crystal	symmetry	case	theory	remark	result	observed
Mn6FeInO2	Fm-3m	-3.6% biaxial strain in the (001) plane	PBEsol	-	electronic DOS in a window of about ±0.2 eV centered on the Fermi energy 0.789 states/eV per atom; spin polarization ratio near the Fermi energy -3.64 %; maximum spin magnetic moment on a single atom 2.935 μ_B; energy relative to the unstrained structure 19.45 meV per atom; avg. in-plane stress (+ = tension) -7.877 GPa	-
Pd3Se	Cmcm, #63	-	vdW-DF2	-	electronic DOS in a window of about ±0.2 eV centered on the Fermi energy 0.402 states/eV per atom	-
Cu3Ag2Ru	P3m1, #156	-	vdW-DF-C09	-	electronic DOS in a window of about ±0.2 eV centered on the Fermi energy 0.641 states/eV per atom; spin polarization ratio near the Fermi energy 0.62 %	-
C38-type AlMnGe	-	under uniaxial strain of +1% in the [100] direction	optB88-vdW	-	electronic DOS in a window of about ±0.2 eV centered on the Fermi energy 0.544 states/eV per atom; spin polarization ratio near the Fermi energy -53.88 %; maximum spin magnetic moment on a single atom 1.734 μ_B	unstrained AlMnGe (P4/nmm): ordered moment 1.4 μB (powder, for Mn, neutron diffraction)
Ga5InAg	P4/mmm, #123	(110) biaxial strain, ε = -1.2%	r²SCAN+SOC	-	electronic DOS in a window of about ±0.2 eV centered on the Fermi energy 0.377 states/eV per atom; energy relative to the unstrained structure 0.037 meV per atom; avg. in-plane stress (+ = tension) -0.277 GPa	-
V2AuAl	I4/mmm	-	GW (G0W0 from PBEsol)	-	electronic DOS in a window of about ±0.2 eV centered on the Fermi energy 0.614 states/eV per atom	-
In2Ga2SeTe3	R3m	-	PBEsol	-	electronic DOS in a window of about ±0.2 eV centered on the Fermi energy 0.368 states/eV per atom	-
Ta	Fm-3m	-	TPSS	-	electronic DOS in a window of about ±0.2 eV centered on the Fermi energy 1.226 states/eV per atom; mean Fermi speed 5.532 10⁵ m/s	-
Ni5Zn	Cmmm, #65	-	optPBE-vdW	-	electronic DOS in a window of about ±0.2 eV centered on the Fermi energy 1.227 states/eV per atom; spin polarization ratio near the Fermi energy -55.58 %; maximum spin magnetic moment on a single atom 0.400 μ_B	-
MnPd2Co3	C2/m	-	HSE06	-	electronic DOS in a window of about ±0.2 eV centered on the Fermi energy 0.265 states/eV per atom; spin polarization ratio near the Fermi energy -20.71 %; maximum spin magnetic moment on a single atom 4.256 μ_B	-
CaMgCu2As2	P-3m1	-	PBEsol+D3(BJ)	-	electronic DOS in a window of about ±0.2 eV centered on the Fermi energy 0.076 states/eV per atom	-
Al2InC	R-3m, #166	-	LDA	-	electronic DOS in a window of about ±0.2 eV centered on the Fermi energy 0.136 states/eV per atom	-
Ga5Ru2Ba	Immm, #71	(001) biaxial strain, ε = +0.5%	r²SCAN	-	electronic DOS in a window of about ±0.2 eV centered on the Fermi energy 0.469 states/eV per atom	-
B19 TiAu	Pmma	+0.75% uniaxial strain along [010]	r²SCAN	-	electronic DOS in a window of about ±0.2 eV centered on the Fermi energy 0.763 states/eV per atom; mean Fermi speed 3.604 10⁵ m/s; spin polarization ratio near the Fermi energy 3.28 %; maximum spin magnetic moment on a single atom 0.900 μ_B; energy relative to the unstrained structure 0.238 meV per atom; uniaxial stress (tension positive) 0.734 GPa	TiAu (Pmma): ordered moment 0.15 μB (for Ti, at 2 K, by neutron diffraction, on a polycrystal)
Ni2GeSi	P4/nmm	+3% biaxial strain in the (001) plane, other dimensions held	r²SCAN	doubtful	electronic DOS in a window of about ±0.2 eV centered on the Fermi energy 0.314 states/eV per atom; energy relative to the unstrained structure 21.17 meV per atom	-
SnInNiPd	P4mm, #99	under uniaxial strain of -2.4% in the [001] direction	r²SCAN	-	electronic DOS in a window of about ±0.2 eV centered on the Fermi energy 0.362 states/eV per atom; mean Fermi speed 6.895 10⁵ m/s; energy relative to the unstrained structure 4.892 meV per atom; uniaxial stress (tension positive) -3.890 GPa	-
VZr6Sb2	P-62m, #189	-	r²SCAN	-	electronic DOS in a window of about ±0.2 eV centered on the Fermi energy 0.783 states/eV per atom; modulus of rigidity (Hill average) 39.49 GPa; Young's modulus E in the Hill approximation 106.0 GPa; elastic stiffness constant C11 159.5 GPa; elastic stiffness constant C12 119.3 GPa; elastic stiffness constant C13 78.92 GPa	-
BiAgSr2	P4/mmm, #123	initial symmetry P4/mmm, configuration 2	HSE06	-	electronic DOS in a window of about ±0.2 eV centered on the Fermi energy 0.229 states/eV per atom; mean Fermi speed 6.855 10⁵ m/s	-
W2Ni2Si3Ge	P4mm, #99	-	HSE06	-	electronic DOS in a window of about ±0.2 eV centered on the Fermi energy 0.486 states/eV per atom	-
BiInS2	C2/m, #12	P = 3 GPa	PBEsol	-	electronic DOS in a window of about ±0.2 eV centered on the Fermi energy 0.130 states/eV per atom	-
Lu2La2Ge2O	I4/mmm, #139	-	HSE06	-	electronic DOS in a window of about ±0.2 eV centered on the Fermi energy 0.752 states/eV per atom	-
PtTe	R-3m, #166	[11-20], [1-100] shear strain component = +0.75%	vdW-DF-C09	-	electronic DOS in a window of about ±0.2 eV centered on the Fermi energy 0.464 states/eV per atom; mean Fermi speed 8.036 10⁵ m/s	-
Ge3PbC4	Pm	-	PBEsol	-	electronic DOS in a window of about ±0.2 eV centered on the Fermi energy 0.260 states/eV per atom	-
Rh2CrTe4	C2/m, #12	(100) biaxial strain, ε = -1%	PBEsol	-	electronic DOS in a window of about ±0.2 eV centered on the Fermi energy 0.676 states/eV per atom; spin polarization ratio near the Fermi energy -2.87 %; maximum spin magnetic moment on a single atom 2.724 μ_B; energy relative to the unstrained structure 1.753 meV per atom; avg. in-plane stress (+ = tension) -1.181 GPa	-